PtCu3 in Pm-3m / DFT (PBE) / average volume per atom 13.0 Å3/atom
Ca3WO6 in P21/c / r2SCAN0 / average volume per atom 12.7 Å3/atom; vs experiment: volume = 12.91 Å³/atom (diffraction)